First-principles data

r²SCAN gives Rb2AuCl (Cmcm) (uniaxially strained by -2.4% along [010]) a volume per atom of 36 A^3/atom.
PET-OMAD-S (machine-learned potential) gives SrCaAl2Si2O8F2 (C2) (biaxial ε∥ = -2.25%, (010) plane) a volume per atom of 11 A^3/atom.
DFT-LDA predicts that GaAlB2N4 (Pm) has a volume per atom of 8 A^3/atom.
AM05 gives Ge5Si2C (Cmm2) a volume per atom of 19 A^3/atom.
PET-MAD-S 1.6+D3(BJ) (machine-learned potential) predicts that BaAl2O4 (P6_322) (uniaxially strained by -0.75% along [1-100]) has a volume per atom of 15 A^3/atom. Experiment gives unstrained BaAl2O4 (P6322) a volume of 14.82 Å³/atom (diffraction).
DFT-LDA predicts that AuGaS2 (R-3m) has a volume per atom of 19 A^3/atom.
GGA-PBEsol gives ZnIn2SnP4 (I-42m) a volume per atom of 24 A^3/atom.
optB86b-vdW predicts that BiSb (R3m) has a volume per atom of 33 A^3/atom.